Simulation summary

Compound, Space group, Case, Functional, Result, experiment
orthorhombic GeNi, -, "(010) biaxial strain, ε = -1%", GGA-PBE, cell length a 5.337 Å; b 3.528 Å; cell length c 5.780 Å; mass per unit volume 8.015 g/cm³; average nearest-neighbor distance 2.348 Å; shortest Ni nearest-neighbour distance 2.348 Å, "GeNi (Pnma): a = 5.4, b = 3.45, c = 5.85 Å (powder, X-ray diffraction, on the paper's own axes)"
HfSTe, No. 186, -, LDA, computed VBM–CBM gap 0.0 eV, -
GdO₂Y, No. 160, "(0001) biaxial strain, ε = -1%", GGA-PBE, ε_⊥ (normal to the (0001) plane) 0.755 %, -
Cd2TeS, P4/mmm, -, r²SCAN, G_VRH 30.43 GPa; Young's modulus (Voigt–Reuss–Hill average) 78.89 GPa; elastic modulus C11 101.6 GPa; elastic modulus C12 49.67 GPa; elastic modulus C13 40.93 GPa; elastic modulus C33 114.3 GPa, -